{"formula": "orthorhombic Pd-Sn compound PdSn", "sg": "Cmcm, orthorhombic", "xc": "SevenNet-l3i5 (machine-learned potential)", "V/N [Å^3/atom]": 19.5, "experiment": "PdSn (Pnma): volume = 18.74 Å³/atom (diffraction)"}
{"formula": "Ta2WMo", "sg": "F-43m", "xc": "r2SCAN meta-GGA", "V/N [Å^3/atom]": 16.8}
{"formula": "Mg2Sc2MoWO8", "sg": "C2/m", "case": "at 10 GPa", "xc": "r2SCAN+D3(BJ)-ATM", "remark": "not the ground state", "V/N [Å^3/atom]": 11.0}
{"formula": "tetragonal Hf-Ni-Al compound HfNi₆Al", "sg": "P4/mmm, tetragonal", "xc": "r2SCAN meta-GGA", "V/N [Å^3/atom]": 11.8}